Simulation summary

Within r2SCAN, substitutional As on the O site in hafnon (HfSiO$_4$) (1 in 24) (remark: doubtful: it includes the strain energy of another functional's geometry) is found to have an energy of substitution of 9.95 eV.
Pb2RuSnO6 (I4/m) was studied in r²SCAN+rVV10, where its magnetization M equals 0.20 μB per atom.
Within PBE0@PBE, a (010)-oriented monoclinic LaTaO$_4$ surface (C2/c) (5.7 Å film) (remark: doubtful) is found to have a calculated direct band gap of 7.562 eV.
a (001)-oriented tetragonal Zr$_2$AlN$_3$ surface (I4/mmm) (13.3 Å film) was studied in PBEsol, where its surface formation energy equals 1.82 J/m².
Within PET-OMAD-S (machine-learned potential), substitutional Hf on the W site in trigonal NbWCN (P3m1) (1 in 9) is found to have an energy of substitution of -2.61 eV.
Sn substituting for In in corundum-type In2O3 (R-3c) (1 in 16) was studied in LDA, where its unit-cell edge length a equals 5.485 Å, its unit-cell parameter c equals 14.41 Å, its average nearest-neighbor distance at the 6-coordinate dopant site equals 2.103 Å and its relative variation of the volume per atom equals 0.605 %.
As measured, MoS2 (2H monolayer, P63/mmc) has an ionisation energy of 6.02 eV (monolayer, UPS). Within LDA, an ultrathin sheet of 3R-MoS$_2$ (R3m) (1 layer) is found to have an ionization potential (IP) of 6.04 eV.
tetragonal Cs$_2$LiAgCl$_4$ (P4mm) was studied in SevenNet-0 (machine-learned potential), where its volume per atom equals 31.5 Å3/atom.
Within PBEsol, a (010)-oriented orthorhombic W$_3$Mo$_2$ surface (Fmmm) (8.9 Å film) is found to have an E$_{vac}$ − E$_F$ of 4.85 eV.
Within GLLB-SC, a (11$\bar{2}$0)-oriented alpha-NaFeO2-type SrHfN$_2$ surface (8.2 Å film) is found to have a calculated direct band gap of 1.984 eV.
Within rev-vdW-DF2, PbCdBr4 (P2/m) is found to have a calculated largest energy gap near the Fermi level of 2.573 eV and a calculated energy gap between occupied and unoccupied states of 2.573 eV.
As measured, WSSe (P3m1) has an optical gap of 1.89 eV (film, 1 layer, 4 K, reflectance contrast and photoluminescence). An ultrathin sheet of 2H-WSSe (P6$_3$mc) (2 layers) was studied in HSE06@PBE, where its calculated electronic band gap equals 1.50 eV.
a (100)-oriented tetragonal SnSiO$_4$ surface (P$\bar{4}$2$_1$m) (6.7 Å film) was studied in MACE-MPA-0+D3(BJ) (machine-learned potential), where its surface formation energy equals 1.27 J/m².
Within PBEsol, a (100)-oriented tetragonal MgGaN surface (P4/nmm) (6.3 Å film) is found to have a density of states within about 0.2 eV of the Fermi energy of 0.176 states/eV per atom.
Within PBEsol, a neutral Zn-on-Ge antisite in ilmenite-type ZnGeO3 (R-3) (40-atom cell) is found to have an average outward relaxation of the first-neighbor shell around the defect of 0.096 Å and a maximum host-atom displacement of 0.141 Å.
Within SCAN, a (010)-oriented monoclinic Ga$_3$AlAs$_4$ surface (Cm) (10.2 Å film) is found to have an electron affinity χ of 3.89 eV.
Substitutional N on the O site (site 2 of 4) in monoclinic Ag$_2$PdP$_2$O$_7$ (C2/c) (1 in 14) was studied in revPBE (remark: doubtful: it includes the strain energy of another functional's geometry), where its energy of substitution equals 3.58 eV.
As measured, bulk CdS (zincblende, F-43m) has a band gap of 2.53 eV (0 K, direct). Within HSE06@PBE, the (110) facet of hawleyite (CdS) (14.4 Å film) is found to have a calculated direct band gap of 2.350 eV.
Within PW91, tetragonal Ba$_3$SrSn$_4$O$_{12}$ (P$\bar{4}$2m) (remark: doubtful) is found to have a direction-averaged hole mass m$_h$ (harmonic mean) of 1.342 m_0.
trigonal Al$_3$GaTe$_2$SeS (P3m1) was studied in PET-OMAD-S+D3(BJ) (machine-learned potential), where its G$_{VRH}$ equals 16.15 GPa, its Young's modulus (Voigt–Reuss–Hill average) equals 41.66 GPa, its C$_{11}$ equals 79.07 GPa, its C$_{12}$ equals 24.46 GPa, its C$_{13}$ equals 17.45 GPa and its C$_{33}$ equals 39.64 GPa.
a (11$\bar{2}$0)-oriented trigonal Cs$_2$PtC$_2$ surface (P$\bar{3}$m1) (8.6 Å film) was studied in PBE, where its ionization potential (IP) equals 2.11 eV.
Within vdW-DF-C09, β-MgCl2 (P-3m1) is found to have a C$_{44}$ of 8.92 GPa and a Poisson's ratio from the Hill-averaged bulk and shear moduli of 0.248.
a (100)-oriented tetragonal Ti$_2$Cu surface (I4/mmm) (7.2 Å film) was studied in PBEsol, where its E$_{vac}$ − E$_F$ equals 3.58 eV.
a (111)-oriented cuprite-type Ag$_2$O surface (10.9 Å film) was studied in HSEsol, where its ionization potential (IP) equals 5.81 eV.
Within PBE, a neutral vacant Cr site in C40 CrSi$_2$ (27-atom cell) is found to have an average outward relaxation of the first-neighbor shell around the defect of -0.033 Å and a maximum host-atom displacement of 0.081 Å.
S substituting for B (site 2 of 2) in ScNbB4 (Pmmm) (1 in 16) was studied in PBEsol, where its density of states within about 0.4 eV of the Fermi energy equals 0.266 states/eV per atom.
MgZnF4 (Cmmm) was studied in PBE, where its static relative permittivity equals 6.6.
Within PET-OMat-S (machine-learned potential), cubic Ga$_4$Sb$_3$P (P$\bar{4}$3m) is found to have a volume per atom of 27.6 Å3/atom.
SnGe (F-43m) was studied in PBE, where its density of states within about 0.4 eV of the Fermi energy equals 0.069 states/eV per atom.
Within PW91, tetragonal GaAlP$_2$ (P$\bar{4}$m2) is found to have a volume per atom of 21.0 Å3/atom.
Within MACE-MPA-0 (machine-learned potential), WTaSeTe3 (Pm) is found to have a volume per atom of 26.5 Å3/atom.
tetragonal K$_3$TaO$_8$ (I$\bar{4}$2m) was studied in HSE06@PBE, where its calculated largest energy gap near the Fermi level equals 5.627 eV and its calculated energy gap between occupied and unoccupied states equals 5.627 eV.